DFT results

| crystal | space group | case | method | remark | result | measured |
|---|---|---|---|---|---|---|
| HfPt₂S₆ | P-31m, no. 162 | nanosheet, 1-layer-thick film | DFT (PBEsol) | - | calculated band gap 1.56 eV | - |
| ordered NiGe₀.₅Si₀.₅ | Pmc2₁, no. 26 | (010) face, film thickness 5.6 Å | DFT (PBE) | - | density of states within about 0.2 eV of the Fermi energy 0.645 states/eV per atom | - |
| Co₂Ni₂GeSi₃ | Amm2, no. 38 | - | AM05 | - | density of states within about 0.4 eV of the Fermi energy 0.497 states/eV per atom; spin polarization near EF -10.48 %; maximum atom-resolved spin moment 0.205 μ_B | - |
| HgCd₂ZnO₄ | P3m1, no. 156 | (11-20) face, film thickness 6.9 Å | DFT (PBEsol) | - | electron affinity 5.01 eV | - |
| indium antimonide | Pa-3, no. 205 | (001) face, film thickness 7.9 Å | DFT (r2SCAN) | - | electron affinity 3.95 eV | InSb (cubic, F-43m): electron affinity = 4.59 eV |
| YSc₂N₃ | P-3m1, no. 164 | (10-10) face, film thickness 8.5 Å | DFT (PBE) | doubtful: it includes the strain energy of another functional's geometry | γ_surf 3.00 J m⁻² | - |
| Ag8O3F | P-3m1 | - | DFT (r2SCAN) | - | formation energy from the elements -0.28 eV per atom | - |
| vaesite (nickel disulfide) | - | (001) face, film thickness 11.0 Å | DFT (PBEsol) | - | γ_surf 0.34 J m⁻² | - |
| Sn₂GeSe₆ | P-31m, no. 162 | nanosheet, 1-layer-thick film | PBE+D3(BJ) | - | electron affinity 5.34 eV | - |
| tetragonal calcium titanate perovskite | - | - | SevenNet-l3i5+D3(BJ) (machine-learned potential) | - | cell volume per atom 11.2 Å^3/atom | volume = 11.76 Å³/atom (298 K, diffraction) |
| CsCl-type cesium auride | Pm-3m, no. 221 | (110) face, film thickness 9.3 Å | HSE06@PBE | - | electron affinity 2.28 eV | CsAu (Pm-3m): electron affinity = 1.4 eV |
| 2H delafossite silver aluminate | - | - | HSE06@PBE | - | calculated lowest direct bandgap 4.234 eV | - |
| Li3Cd | Fm-3m | neutral Cd-on-Li antisite (next to 8 Li), 32-atom cell, Li-rich | DFT (PBEsol) | - | ΔEf 0.34 eV | - |
| Mg3SSe2 | P3m1 | (11-20) surface, 6.2 Å film | DFT (r2SCAN) | - | average nearest-neighbor distance 2.448 Å; z_max − z_min of the slab's atomic positions 4.454 Å; min. internuclear distance 2.356 Å | - |
| In₂GaAs₃ | Imm2, no. 44 | (100) face, film thickness 4.3 Å | DFT (PBE) | - | γ_surf 0.37 J m⁻² | - |
| zirconium oxysulfide | P2₁3, no. 198 | (001) face, film thickness 11.5 Å | HSE06@PBE | - | calculated lowest direct bandgap 3.237 eV | - |